We ran r2SCAN+D3(BJ)-ATM on Sr5Pd (space group P4/mmm, No. 123) and found that its calculated Eg is 0.00 eV.
When LuGaO3 (space group Imma) is calculated with r²SCAN, the volume per atom is 10.9 Å^3/atom.
When PdPbI6 (space group R-3m) is calculated with rev-vdW-DF2, the electronic density of states near the Fermi level (within about 0.2 eV) is 0.414 states/eV per atom.
When CaTcF6 (space group R-3, No. 148) is calculated with r²SCAN (remark: doubtful: the average over energy may be far from the value at the Fermi level itself, and can even change the other way), the electronic density of states near the Fermi level (within about 0.2 eV) is 1.928 states/eV per atom.
We ran RPA@PBEsol on MoSi3C4 (space group Pmm2, No. 25) (ordered Pm structure) (remark: doubtful: it includes the strain energy of another functional's geometry) and found that its ΔE relative to the Pmm2 configuration is 0.101 meV per atom.
When Zr4CrS4 (space group I4/m, No. 87) is calculated with MACE-MPA-0 (machine-learned potential), the elastic tensor component C44 is 44.69 GPa, the ν (Hill average) is 0.342, the polycrystalline longitudinal elastic wave velocity vl is 5.275 km s⁻¹, the speed of sound (shear waves, polycrystal) is 2.587 km s⁻¹ and the Debye temperature from elastic wave velocities is 323.3 K.
We ran PBEsol on ordered MnIn0.5Al0.5 (space group P4/mmm, No. 123) and found that its crystal density is 7.258 g/cm3, its mean nearest-neighbour distance is 2.633 Å, its unit-cell edge length a is 2.818 Å, its lattice constant c is 7.252 Å and its ⟨d⟩ from the In site to its 14 NNs is 2.936 Å.
We ran r2SCAN+D4 on C14N2H6SeO (space group P1, No. 1) and found that its volume per atom is 10.4 Å^3/atom.
We ran r²SCAN on MgSiN2 (space group Cm, No. 8) (using the MgGeN2 cell parameters) and found that its mean nearest-neighbour distance is 1.844 Å and its ⟨d⟩ from the Si site to its 4 NNs is 1.826 Å.
When SrPb3Ti4O12 (space group Amm2, No. 38) is calculated with r²SCAN, the volume per atom is 12.6 Å^3/atom.
When WTi2Mo2C5 (space group R3m, No. 160) ((0001) in-plane biaxial strain of -3.6%, no out-of-plane cell relaxation) is calculated with r²SCAN, the mean nearest-neighbour distance is 2.117 Å, the shortest center-to-vertex distance in the W coordination polyhedron is 2.119 Å and the longest W bond length in the first coordination shell is 2.138 Å.
We ran HSE06 on Sc2O3 (space group C2/m, No. 12) ([001]–[010] shear strain: +3.6%) and found that its calculated Eg is 5.51 eV. Experimentally, unstrained Sc2O3 (Ia-3) has a band gap of 5.9 eV (single crystal).
When TaFe6Zn (space group P4/mmm, No. 123) is calculated with PBEsol, the crystal density is 10.12 g/cm3, the mean nearest-neighbour distance is 2.508 Å, the unit-cell edge length a is 3.546 Å, the lattice constant c is 7.589 Å and the ⟨d⟩ from the Zn site to its 12 NNs is 2.520 Å.
We ran PBEsol on ZrWN2 (space group P-6, No. 174) (under biaxial strain of -2% in the (0001) plane) and found that its volume per atom is 11.2 Å^3/atom.
When Mg4Rh8Al3Si (space group Pm-3m, No. 221) is calculated with r²SCAN, the unit-cell edge length a is 6.015 Å, the crystal density is 7.854 g/cm3 and the mean nearest-neighbour distance is 2.586 Å.
When CBrN (space group Imm2, No. 44) is calculated with rVV10 (remark: without LO-TO splitting), the highest optical phonon frequency at Γ is 2163 cm⁻¹. In experiments on CBrN (Pmmn), the highest zone-centre phonon is 2190 cm⁻¹ (polycrystal, 78 K, Raman).
When Ba2ZnBi2 (space group Cmc21, No. 36) is calculated with PET-OMat-S (machine-learned potential), the volume per atom is 39.6 Å^3/atom. Measurements on Ba2ZnBi2 (Ibam) find a volume of 36.96 Å³/atom (200 K, diffraction).
When LiBGeS4 (space group I-4, No. 82) is calculated with vdW-DF-cx (remark: doubtful), the directionally averaged hole effective mass (harmonic mean) is 0.703 m_0.
When Sc2S2Se (space group Immm, No. 71) ([001]–[100] shear strain: +3%) is calculated with SCAN+rVV10, the me* is 0.47 m_0.
When FeNi2Co9N3 (space group P-3m1) is calculated with r²SCAN, the E_form is 0.02 eV/atom.
We ran TM on Cd2SiO4 (space group I4/mmm) and found that its E_form is -1.77 eV/atom.
We ran PBEsol+DMFT on TiNb2Si2 (space group P4/mbm, No. 127) (under biaxial strain of -2.25% in the (001) plane) and found that its largest long-lived d-shell local moment in the paramagnetic state is 0.049 μ_B, its largest instantaneous d-shell magnetic moment is 1.714 μ_B and its quasiparticle mass renormalization is 1.108.
When Ag2BiTlSe4 (space group C2/m, No. 12) is calculated with PET-OMat-S (machine-learned potential), the wavenumber of the lowest-lying optical phonon at the Brillouin zone centre (negative if imaginary) is 17.20 cm⁻¹.
We ran rev-vdW-DF2 on TeO2F2 (space group P4/mmm, No. 123) and found that its reflectance R at λ = 589 nm is 7.124 %, its refractive index at 589 nm is 1.674, its imaginary refractive index (589 nm) is 0.244, its refractive index at 193 nm is 2.118 and its imaginary refractive index (193 nm) is 0.556.
We ran LDA on Nb3MoSi2 (space group Fmm2, No. 42) and found that its electronic density of states near the Fermi level (within about 0.2 eV) is 0.869 states/eV per atom.
We ran PBEsol on Lu3O4I (space group P4/mmm) (on the lattice of Lu3O4At) and found that its G_VRH is 23.06 GPa, its VRH-averaged elastic modulus E is 62.06 GPa, its elastic tensor component C11 is 189.5 GPa, its elastic tensor component C12 is 67.88 GPa and its elastic tensor component C13 is 18.44 GPa.
We ran BEEF-vdW on Fe2AlGe (space group Fmm2) (spins alternating (001) planes) (remark: doubtful) and found that its spin polarization around the Fermi energy is -8.95 %.
When Bi2GeO5 (space group Cmc21, No. 36) is calculated with DD-r2SCANH, the calculated direct band gap is 4.410 eV. Measurements on Bi2GeO5 (orthorhombic, Cmc21) find an optical gap of 3.35 eV (powder, nanostructure, from absorption edge near 370 nm, nanosheet microflowers, UV-vis diffuse reflectance).
When Ti2N2S (space group Cmc21) (+2% uniaxial strain along [001]) is calculated with GW (G0W0@r2SCAN), the calculated direct band gap is 2.782 eV.
We ran PBEsol on Ni3Sn-type Ni3In (under biaxial strain of +1.5% in the (0001) plane) and found that its electronic density of states near the Fermi level (within about 0.2 eV) is 1.088 states/eV per atom, its spin polarization around the Fermi energy is -37.19 %, its maximum atom-resolved spin moment is 0.174 μ_B, its E(ε) − E(0) is 4.606 meV per atom and its mean in-plane normal stress in the tension-positive convention is 4.021 GPa.
When Ba4BiI5 (space group Immm, No. 71) is calculated with PBEsol, the volume per atom is 47.1 Å^3/atom.
When IrGe4 (space group P3121, No. 152) ((0001) in-plane biaxial strain of -4.5%, no out-of-plane cell relaxation) is calculated with HSE06, the electronic density of states near the Fermi level (within about 0.4 eV) is 0.194 states/eV per atom, the E(ε) − E(0) is 72.77 meV per atom and the mean in-plane normal stress in the tension-positive convention is -16.56 GPa.